cubic Mg4ZnCd3In4 (P-43m) by optB88-vdW → D(E) averaged from about 0.4 eV below to about 0.4 eV above EF 0.369 states/eV per atom
tetragonal CaPt2Ge2 (I4/mmm) by HSE06 → heat of formation -0.81 eV/atom
monoclinic HfTeHBr (Cm) by optB88-vdW → mean atomic volume 21.3 Å^3/atom
2H-silver aluminate, -1% biaxial strain in the (0001) plane by OFR2 → mean atomic volume 10.8 Å^3/atom [observed: unstrained AgAlO2 (P63/mmc): volume = 11.09 Å³/atom (diffraction)]